First-principles data

When CuCoSr2 (R3m, rhombohedral) is calculated with MACE-MPA-0 (machine-learned potential) (remark: without LO-TO splitting), the maximum zone-center phonon frequency (no LO-TO splitting) is 210 cm^-1.
When Ni6CuNb (Cmmm, orthorhombic) is calculated with DFT (PBEsol) (remark: without LO-TO splitting), the maximum zone-center phonon frequency (no LO-TO splitting) is 279 cm^-1.
When TiSTe (P-3m1, trigonal) ((0001) plane strained biaxially by -4.5%, remaining dimensions unchanged) is calculated with rVV10 (remark: without LO-TO splitting), the maximum zone-center phonon frequency (no LO-TO splitting) is 382 cm^-1.
When HgLiBr3 (C2/m, monoclinic) (-0.5% equibiaxial strain in (001)) is calculated with r2SCAN+D3(BJ) (remark: without LO-TO splitting), the maximum zone-center phonon frequency (no LO-TO splitting) is 282 cm^-1.
When AgNb5 (Cmmm, orthorhombic) (-3% [100] uniaxial strain) is calculated with DFT (r2SCAN) (remark: without LO-TO splitting), the maximum zone-center phonon frequency (no LO-TO splitting) is 234 cm^-1.
When CuYSe2 (Pnma, orthorhombic) is calculated with PET-OMat-S (machine-learned potential) (remark: without LO-TO splitting), the maximum zone-center phonon frequency (no LO-TO splitting) is 239 cm^-1.
We ran DFT (r2SCAN) on TiCs2Se3 (Cmcm, orthorhombic) (-2% equibiaxial strain in (010)) (remark: without LO-TO splitting) and found that its maximum zone-center phonon frequency (no LO-TO splitting) is 352 cm^-1.
When Mg2GeO4 (P-3m1) is calculated with DFT (PBEsol) (remark: without LO-TO splitting), the maximum zone-center phonon frequency (no LO-TO splitting) is 777 cm^-1. Measurements on Mg2GeO4 (Fd-3m) find a highest zone-centre phonon of 777 cm⁻¹ (powder, Raman).
We ran PET-OMat-S (machine-learned potential) on InCoSi (P21/m, monoclinic) (+2% equibiaxial strain in (010)) (remark: without LO-TO splitting) and found that its maximum zone-center phonon frequency (no LO-TO splitting) is 384 cm^-1.
When NiPtCo2Cu2 (P4/mmm, tetragonal) (+1% equibiaxial strain in (001)) is calculated with DFT (PBEsol) (remark: without LO-TO splitting), the maximum zone-center phonon frequency (no LO-TO splitting) is 279 cm^-1.
When PtNa2Se2 (Cmc21, orthorhombic) is calculated with PET-MAD-S 1.6 (machine-learned potential) (remark: without LO-TO splitting), the maximum zone-center phonon frequency (no LO-TO splitting) is 224 cm^-1.
When GaBiAg2O4 (P-3m1, trigonal) is calculated with hybrid DFT (HSE06) (remark: without LO-TO splitting), the maximum zone-center phonon frequency (no LO-TO splitting) is 639 cm^-1.
When BAl4As4Sb (Imm2, orthorhombic) is calculated with DFT (r2SCAN) (remark: without LO-TO splitting), the maximum zone-center phonon frequency (no LO-TO splitting) is 562 cm^-1.
We ran SevenNet-0 (machine-learned potential) on Sn2Pb3S3Se2 (R3m, rhombohedral) (under 0.5 GPa pressure) (remark: without LO-TO splitting) and found that its maximum zone-center phonon frequency (no LO-TO splitting) is 217 cm^-1.
When SnTi4GeAs2Te4 (I-42m, tetragonal) (under 6 GPa pressure) is calculated with r2SCAN+D3(BJ) (remark: without LO-TO splitting), the maximum zone-center phonon frequency (no LO-TO splitting) is 300 cm^-1.
When Ge2BiSbS5 (Cm, monoclinic) is calculated with DFT (r2SCAN) (remark: without LO-TO splitting), the maximum zone-center phonon frequency (no LO-TO splitting) is 301 cm^-1.